We ran r²SCAN on Y2Hf2Ir3 (space group R-3m) and found that its volume is 21 Å^3/atom.
Experimentally, GeO2 (P42/mnm) has a volume of 9.20 Å³/atom (diffraction). When cristobalite-type GeO2 (space group No. 92) is calculated with HSE06, the volume is 16 Å^3/atom.